CaB8O11(OH)4 (P21): calculated and measured properties

### Volume
| source | value | notes |
|---|---|---|
| r2SCAN meta-GGA | 10.28 Å³/atom | calculated |
| lab | 10.31 Å³/atom | 120 K, diffraction |